## anti-CdI2-type Ta2C, biaxial ε_∥ = +3%, (11-20) plane
GW (G₀W₀@PBEsol) results
computed band gap: 0.00 eV
observed: unstrained Ta2C (P-3m1): band gap = 0 eV (a metal, no gap)

## LiH3N3C3O3Cl in R3m
DFT (LDA) results
computed smallest direct gap: 4.778 eV

## GaAlPAs in Pmm2
PBEsol+D3(BJ) results
volume: 21.2 Å³ per atom

## CuNaSe in P63/mmc, hexagonal
DFT (LDA) results
volume: 18.8 Å³ per atom
observed: CuNaSe (P4/nmm): volume = 19.11 Å³/atom (diffraction)